Calculated properties

- Pt2GeNi [Pmn21]: PBE density ρ 14.16 g/cc, average distance from each atom to its closest neighbor 2.519 Å, lattice parameter along the a axis 3.521 Å, unit-cell parameter b 5.388 Å, lattice parameter c 6.444 Å, avg. NN distance at the Ni site (6 neighbors) 2.543 Å
- PbSi₃C₂Ge₂ [#156]: r2SCAN average DOS within approximately ±0.2 eV of the Fermi level 0.191 states/eV per atom
- cubic zinc hexafluorozirconate, with the lattice vectors of NiZrF₆: MACE-MPA-0 (machine-learned potential) K_0 96 GPa
- CdCs₄AsP [#160]: PET-OMat-S+D3(BJ) (machine-learned potential) average volume per atom 45.8 Å³/atom
- CoP [P63/mmc]: PET-OMat-S (machine-learned potential) total-energy difference E − E_Pnma 96.84 meV/atom
- tantalum carbide (TaC) [#194], starting from the NiAs-type structure: PBEsol average DOS within approximately ±0.2 eV of the Fermi level 0.419 states/eV per atom, Voigt–Reuss–Hill shear modulus 184.0 GPa, VRH Young's modulus 462.2 GPa, relative energy (rocksalt phase = 0) 364.7 meV/atom [expt.: TaC (B1, Fm-3m): shear modulus 220 GPa (300 K); TaC (Fm-3m): Young's modulus 537 GPa (room-temperature experiment of Brown et al. 1966)]
- ordered Ta₀.₅Nb₀.₅C [#187]: PET-OMAD-S (machine-learned potential) average volume per atom 12.9 Å³/atom
- Pd₅Fe₃ [#25]: PBE+D2 average DOS within approximately ±0.2 eV of the Fermi level 0.803 states/eV per atom, spin polarisation of the electronic states near the Fermi level -63.80 %, maximum atom-resolved spin moment 3.113 Bohr magnetons
- Al6As2PSb3 [Cm], +0.75% shear strain between [100] and [010]: HSE06@PBE calculated band gap E_g 1.06 eV
- ZnEuSiSe₄ [#40]: LDA magnetic moment per atom 1.00 μ_B/atom
- TiNb₂Hf₂C₅ [#160]: SevenNet-l3i5 (machine-learned potential) Voigt–Reuss–Hill shear modulus 168.5 GPa, VRH Young's modulus 415.6 GPa, stiffness matrix element C11 476.0 GPa, stiffness matrix element C12 143.5 GPa, stiffness matrix element C13 161.4 GPa, stiffness matrix element C33 450.4 GPa
- ordered Mg₀.₅Zn₀.₅WO₄ [#3], +1% isotropic strain within the (001) plane: HSE06 calculated minimum vertical band gap 4.345 eV
- Pb₂FeTaSi₂ [#12]: PBE average DOS within approximately ±0.2 eV of the Fermi level 0.580 states/eV per atom, spin polarisation of the electronic states near the Fermi level -22.94 %, maximum atom-resolved spin moment 2.378 Bohr magnetons
- AgSb₂ [#14]: PBEsol average volume per atom 28.7 Å³/atom
- titanium dioxide-II [#60]: PET-OMat-S (machine-learned potential) Voigt–Reuss–Hill shear modulus 79.49 GPa, VRH Young's modulus 210.6 GPa, Voigt-Reuss-Hill Poisson ratio ν_VRH 0.325, longitudinal acoustic velocity (polycrystalline average) 8.534 km s⁻¹, transverse elastic wave velocity in the polycrystal 4.348 km s⁻¹, Debye temperature from elastic wave velocities 662.1 K [expt.: TiO2 (phase not stated): shear modulus 111 GPa, longitudinal speed of sound 9.15 km/s (298 K); TiO2 (rutile, P42/mnm): Young's modulus 283 GPa (ceramic), Poisson's ratio 0.278, transverse speed of sound 5.04 km/s (isotropic polycrystalline average), Debye temperature 758 K (single crystal, calorimetric, low-temperature limit, helium range)]
- NbAlN2 [P-3m1], -1.2% biaxial strain in the (0001) plane: PBE (remark: doubtful) mean Fermi velocity ⟨v_F⟩ 4.446 10⁵ m/s